In the lab, BaSi2 (P-3m1) shows a volume of 25.20 Å³/atom (diffraction). trigonal barium disilicide (P-3m1) was studied in r²SCAN, where its mean atomic volume equals 25.5 Å³/atom. rhombohedral SrYB2O6 (R-3) was studied in MACE-MPA-0 (machine-learned potential), where its elastic stiffness c44 equals 24.74 GPa, its ν_VRH equals 0.347, its longitudinal sound speed in the polycrystalline material equals 5.611 km s⁻¹, its aggregate shear-wave velocity VS equals 2.717 km s⁻¹ and its θD from elastic constants equals 378.1 K.